Within MACE-MPA-0 (machine-learned potential), ZnCoO₂ (Cm) is found to have a G_VRH of 36.77 GPa, a VRH-averaged elastic modulus E of 100.5 GPa, a max. Γ phonon freq. (computed cell) of 460.6 cm-1, a Hill-averaged Poisson ratio of 0.367, an isotropic aggregate VP of 5.775 km/s and a vt (polycrystal) of 2.648 km/s. Within r²SCAN, Au₂Sr (P6/mmm) (remark: without LO-TO splitting) is found to have an ω_max(Γ) of 121 cm-1. BiSbSe₂Te (R3m) was studied in LDA (remark: doubtful: the gap is so narrow that the bands may be inverted), where its hole effective mass (harmonic mean over directions) equals 0.069 m0. NbWS4 (P-6m2) was studied in MACE-MPA-0 (machine-learned potential) (remark: doubtful: it includes the strain energy of another functional's geometry), where its ΔEf equals -0.87 eV/atom. Within GGA-PBEsol, a freestanding sheet of Pt₂SnSe₆ (+2% biaxial strain in its plane) is found to have an electron affinity of 4.47 eV. Al₂AsSb (P3m1) (+2% uniaxial strain along [1-100], other dimensions held) was studied in PBEsol0, where its calculated band gap equals 1.61 eV. Within LDA (VWN), zinc blende ZnSe is found to have a calculated minimum direct energy gap of 1.072 eV. As measured, it has a band gap of 2.67 eV (cubic, 300 K). Cu₃AgCo₄ (I4/mmm) (+0.8% uniaxial strain along [001]) was studied in revPBE, where its density of electronic states g(E) within roughly 0.2 eV on either side of the Fermi level equals 0.936 states/eV per atom, its spin polarisation of the electronic states near the Fermi level equals -68.55 % and its largest atomic spin magnetic moment equals 1.782 Bohr magnetons. Within LDA, Cd₂AsI (P3m1) (remark: doubtful: it includes the strain energy of another functional's geometry) is found to have a ΔEf of -0.28 eV/atom. Within GW (G₀W₀@PBEsol), TiKRbCl₆ (F4̄3m) is found to have a calculated band gap of 4.70 eV. BaSrTi2O6 (Amm2) (-1.5% uniaxial strain along [001]) was studied in PET-OMAD-S+D3(BJ) (machine-learned potential) (remark: doubtful), where its mean atomic volume equals 11.8 A^3/atom. Within GGA-PBEsol, TaWMoP3 (R3) is found to have a density of electronic states g(E) within roughly 0.2 eV on either side of the Fermi level of 0.502 states/eV per atom. Within GGA-PBEsol, BiLiNa₂O₄ (P6̄m2) (remark: doubtful) is found to have a density of electronic states g(E) within roughly 0.2 eV on either side of the Fermi level of 0.288 states/eV per atom. rock salt RbCl (-1.5% biaxial strain in the (001) plane) was studied in GGA-PBE, where its mean atomic volume equals 36.6 A^3/atom. In the lab, unstrained RbCl (Fm-3m) shows a volume of 35.63 Å³/atom (diffraction). Within MACE-MPA-0+D3(BJ) (machine-learned potential), Al₃P₂As (I4̄m2) (on the lattice of Ga3P2As) is found to have a G_VRH of 41.44 GPa, a VRH-averaged elastic modulus E of 108.7 GPa, a second-order elastic constant C11 of 161.3 GPa, a second-order elastic constant C12 of 45.77 GPa, a second-order elastic constant C13 of 79.87 GPa and a second-order elastic constant C33 of 131.6 GPa. Within rigid-ion Morse (force field), TiZr₃O₈ (I4̄2m) (+2% biaxial strain in the (110) plane) is found to have a strain energy per atom of 8.222 meV per atom and an average in-plane stress (tensile positive) of 5.528 GPa. Within HSE06, huntite-type Fe₃LaB₄O₁₂ (-0.75% biaxial strain in the (0001) plane) (remark: not the ground state) is found to have a net magnetization of 0.75 μB per atom. rock salt SnP (+1.5% uniaxial strain along [001]) was studied in GGA-PBEsol, where its softest optical mode frequency at q = 0 (negative if unstable) equals 82.37 cm-1. Within GGA-PBE, face-centered cubic Ta is found to have a density of electronic states g(E) within roughly 0.2 eV on either side of the Fermi level of 1.194 states/eV per atom and a ⟨vF⟩ of 5.734 10⁵ m/s. A freestanding sheet of MoS₂ (+1% uniaxial strain along a shortest lattice vector) was studied in LDA, where its valence band maximum below the vacuum level equals 6.13 eV. Within PET-OMat-S+D3(BJ) (machine-learned potential), Nb₂Pd₃Se₈ (Pbam) (-3.6% uniaxial strain along [100]) is found to have a mean atomic volume of 21.3 A^3/atom. Within PBE+D3(BJ), NiClI (R3m) (at 2 GPa) (remark: without LO-TO splitting) is found to have an ω_max(Γ) of 231 cm-1. W₂SSe₃ (P3̄m1) was studied in LDA, where its electron band mass equals 0.49 m0. SrBaHf2O6 (P4/mmm) (-1.5% uniaxial strain along [110], other dimensions held) was studied in GGA-PBE, where its calculated band gap equals 3.67 eV. HgZn₃Se₄ (Pm) (-1% biaxial strain in the (010) plane) was studied in Stillinger-Weber (force field), where its mean atomic volume equals 23.7 A^3/atom. Within r²SCAN, InZr₂C MAX phase (+1% biaxial strain in the (0001) plane) is found to have a unit cell dimension a of 3.395 Å, a lattice parameter c of 14.97 Å, a crystal density of 6.874 g/cc, a mean nearest-neighbour distance of 2.532 Å, a d_min(In–first shell) of 3.187 Å and a maximum distance from In to its first-shell neighbors of 3.395 Å. Experiment gives unstrained InZr2C (P63/mmc) a = 3.349 Å (powder, X-ray diffraction) and a density of 7.1 g/cm³ (theoretical density from lattice parameters). Within GGA-PBE, HfCrC₂ (R3̄m) (remark: doubtful) is found to have a ΔEf of -0.35 eV/atom. Mo₃C₂ (P6₃/mmc) was studied in GGA-PBEsol, where its ΔEf equals 0.09 eV/atom. Experimentally, Mo3C2 (phase not stated) has a formation enthalpy of -64 kJ/mol, or -0.133 eV/atom. OsRuAs4 (P2/m) (+0.75% uniaxial strain along [001]) was studied in GGA-PBE, where its strain energy per atom equals 1.006 meV per atom and its uniaxial stress (+ tensile, − compressive) equals 2.596 GPa. Within mBJ, Co₄GeSi₃ (R3) (+0.5% biaxial strain in the (0001) plane) is found to have a calculated band gap of 0.00 eV. BiAlO₃ (R3̄) (-1.2% biaxial strain in the (0001) plane) was studied in PBE+D3(BJ) (remark: doubtful: the reference from which the result counts may be unsound), where its perpendicular strain ε⊥ along the (0001) normal equals 0.921 %. Within CHGNet 0.3.0 (machine-learned potential), Ga₂InAs₃ (I4̄m2) (+1.6% biaxial strain in the (001) plane) is found to have a strain energy per atom of 1.153 meV per atom and an average in-plane stress (tensile positive) of 0.479 GPa.